Simulation summary

LiPbBi2 [P4/mmm, tetragonal] by DFT (r2SCAN) -> average volume per atom 28.8 Å³ per atom
Lu2RuZn [Fm-3m, cubic] by r²SCAN+rVV10 -> average volume per atom 19.0 Å³ per atom
BiAlO3 [P4mm] by DFT (r2SCAN) -> average volume per atom 11.8 Å³ per atom
Pb2GeF6 [P31m, trigonal] by DFT (r2SCAN) -> average volume per atom 16.0 Å³ per atom
CsAgO [I4/mmm, tetragonal] by DFT (r2SCAN) -> average volume per atom 27.2 Å³ per atom; vs experiment: volume 26.96 Å³/atom (diffraction)
La4PoO4Se [P4/mmm, tetragonal] by DFT (r2SCAN) -> average volume per atom 21.9 Å³ per atom
BeV2O6 [C2] by r²SCAN+rVV10 -> average volume per atom 17.9 Å³ per atom
Ir3AgZn2Al2 [P4/mmm, tetragonal], nonmagnetic calculation by DFT (r2SCAN) -> average volume per atom 14.0 Å³ per atom
Na3PbSb3Te7 [R3, rhombohedral] by r²SCAN+rVV10 -> average volume per atom 31.5 Å³ per atom
CaAuAs [P63/mmc, hexagonal] by r²SCAN+rVV10 -> average volume per atom 22.0 Å³ per atom
Na2Ca(O2)2 [C2/m, monoclinic] by r²SCAN+rVV10 -> average volume per atom 12.4 Å³ per atom
Li2PdCuH [P4/mmm] by DFT (r2SCAN) -> average volume per atom 10.8 Å³ per atom
Ba2TiOF6 [Cc, monoclinic] by DFT (r2SCAN) -> average volume per atom 15.4 Å³ per atom; vs experiment: volume 15.49 Å³/atom (diffraction)
Li2SrTiO4 [I-42m, tetragonal] by DFT (r2SCAN) -> average volume per atom 12.0 Å³ per atom
YPd2Be3 [Cmmm, orthorhombic] by DFT (r2SCAN) -> average volume per atom 13.7 Å³ per atom
NaAg(IO3)2 [P21/c, monoclinic] by DFT (r2SCAN) -> average volume per atom 15.1 Å³ per atom